Within PET-OMat-S (machine-learned potential), Ge$_{2}$NiPt$_{3}$Si$_{2}$ [Pm, #6] (-3% equibiaxial strain in (001)) is found to have a volume of 14.9 Å³ per atom.
CuS [F-43m, #216] was studied in DFT (PBEsol), where its calculated band gap equals 0.00 eV.
Within AM05, ordered PbHf$_{0.5}$Ti$_{0.5}$O$_{3}$ [P4mm, #99] (-1.5% equibiaxial strain in (100)) is found to have an electron effective mass of 0.46 electron masses.
Experimentally, unstrained LiBr (Fm-3m) has a static permittivity of 13.33. Within r2SCAN meta-GGA, rock-salt LiBr [Fm-3m] (+3.6% shear strain between [001] and [110]) is found to have a static dielectric constant of 14.4.
Within DFT (PBEsol), ZnBi5 [P-62m] (at 6 GPa) (remark: doubtful) is found to have a density of states within about 0.2 eV of the Fermi level of 0.512 states/eV per atom.
BiO$_{6}$Sc$_{2}$Ti [R3, #146] was studied in MACE-MPA-0 (machine-learned potential), where its lowest optical phonon at the zone centre (negative if imaginary) equals 66.08 cm⁻¹.
Within DFT (PBE), a 2D slab of B$_{2}$NP (uniaxial strain of +1.6% parallel to the shortest primitive vector) is found to have an electron affinity of 3.22 eV.
Experiment gives AgCl (cerargyrite, Fm-3m) a density of 5.6 g/cm³. AgCl [Pm-3m, #221] was studied in DFT (PBEsol), where its density equals 6.449 g/cm³, its mean distance to the nearest neighbour equals 2.883 Å, its lattice constant a equals 3.329 Å and its shortest distance from Ag to another atom equals 2.883 Å.
When Sn (Fd-3m) is measured, the volume is 34.19 Å³/atom (diffraction). alpha-Sn [Fd-3m] was studied in PET-MAD-S 1.6 (machine-learned potential), where its volume equals 35.6 Å³ per atom.
Within HSEsol, a 2D slab of IIn is found to have an ionization energy of 5.10 eV.
Within EAM (force field), Fe$_{3}$Ni [Pm-3m, #221] (in the Fe$_{3}$Pd lattice) is found to have a shear modulus (Hill average) of 28.72 GPa, a Young's modulus (Hill average) of 76.79 GPa, an elastic constant C11 of 94.17 GPa, an elastic constant C12 of 70.54 GPa, an elastic constant C44 of 51.28 GPa and a Poisson's ratio (Hill average) of 0.337.
ordered Zr$_{0.5}$Ti$_{0.5}$Si [Pmn2$_{1}$, #31] (+2.4% equibiaxial strain in (001)) was studied in DFT (PBE), where its lattice constant a equals 3.818 Å, its lattice constant b equals 6.932 Å, its lattice constant c equals 5.119 Å, its density equals 4.786 g/cm³, its mean distance to the nearest neighbour equals 2.572 Å and its shortest distance from Si to its first shell of neighbours equals 2.479 Å.
As measured, FeLaO3 (orthorhombic perovskite, Pnma) has an ordered moment of 4.6 μB (for Fe). cubic perovskite FeLaO$_{3}$ was studied in HSEsol, where its largest spin moment on one atom equals 4.249 μB.
rutile GeO$_{2}$ [P4$_{2}$/mnm, #136] (-0.8% strain applied along the [100] axis) was studied in DFT (PBE), where its lowest optical phonon at the zone centre (negative if imaginary) equals 151.2 cm⁻¹.
Within DFT (PBEsol), Al$_{2}$Ga$_{4}$N$_{3}$PSb$_{2}$ [Pm, #6] (+2.4% strain applied along the [001] axis) (remark: doubtful) is found to have an energy relative to the unstrained cell of 3.807 meV/atom.
Within HSEsol, ordered Sc$_{0.25}$Ga$_{0.5}$Al$_{0.25}$N [Pm, #6] is found to have a calculated smallest direct gap of 3.765 eV.
Within DFT (PBEsol), Hf$_{2}$RhV [Cmmm, #65] is found to have a density of 12.44 g/cm³ and a mean distance to the nearest neighbour of 2.784 Å.
Ga$_{2}$O$_{6}$SiZn [I4/m, #87] was studied in PBE0@PBE, where its calculated band gap equals 2.88 eV.
In experiments on Si0.5Ge0.5 (alloy, amorphous), the optical gap is 1.45 eV (film, hydrogenated a-Si,Ge:H, about 50 at.% Ge, glow discharge, Tauc plot). ordered Si$_{0.5}$Ge$_{0.5}$ [R-3m, #166] was studied in GW (G0W0@PBE), where its calculated band gap equals 0.92 eV.
BGaNP [P3m1, #156] was studied in vdW-DF-C09, where its density of states within about 0.2 eV of the Fermi level equals 0.160 states/eV per atom and its mean Fermi velocity equals 11.96 10⁵ m/s.
Within LDA (VWN), AgCu2Sn [Fm-3m] (+4.5% biaxial strain in the (111) plane) is found to have a density of states within about 0.2 eV of the Fermi level of 0.253 states/eV per atom.
In experiments on AlAs (F-43m), the volume is 22.67 Å³/atom (diffraction). rock-salt AlAs [Fm-3m, #225] was studied in MS2, where its volume equals 18.0 Å³ per atom.
In experiments on AgAsHgS3 (Cc), the band gap is 1.9 eV (powder). laffittite (AgAsHgS$_{3}$) was studied in DFT (PBEsol), where its calculated smallest direct gap equals 1.171 eV.
C$_{4}$Nb$_{2}$TaW [Pmm2, #25] was studied in MACE-MPA-0 (machine-learned potential), where its formation energy equals -0.20 eV per atom.
Within DFT (PBE), trigonal Te [P3$_{2}$21, #154] is found to have a lowest optical phonon at the zone centre (negative if imaginary) of 82.00 cm⁻¹.
Li$_{2}$MgSn [P4/mmm, #123] was studied in PBE+D3(BJ), where its lowest optical phonon at the zone centre (negative if imaginary) equals 134.1 cm⁻¹.
Within mBJ, TiSi2O6 [C222] is found to have a calculated band gap of 4.91 eV.
Within PET-OMat-S (machine-learned potential), Bi2FeAlO6 [R3] (+1.12% shear strain between [0001] and [11-20]) is found to have an energy relative to the unstrained cell of 0.242 meV/atom and a shear stress of 0.558 GPa.
Experiment gives InN (P63mc) a density of 6.81 g/cm³ (298 K). Within DFT (PBE), B1 InN is found to have a density of 8.259 g/cm³, a mean distance to the nearest neighbour of 2.348 Å, a lattice constant a of 4.697 Å and a shortest distance from In to another atom of 2.348 Å.
Within r2SCAN+D3(BJ), MoReS$_{4}$ [R3m, #160] (P = 6 GPa) is found to have a volume of 16.2 Å³ per atom.
Within Stillinger-Weber (force field), Cd$_{4}$S$_{3}$Se$_{3}$Zn$_{2}$ [P3m1, #156] (-0.75% equibiaxial strain in (0001)) is found to have a volume of 24.3 Å³ per atom.
Within r2SCAN meta-GGA, marcasite FeTe2 [Pnnm] is found to have a calculated smallest direct gap of 0.853 eV.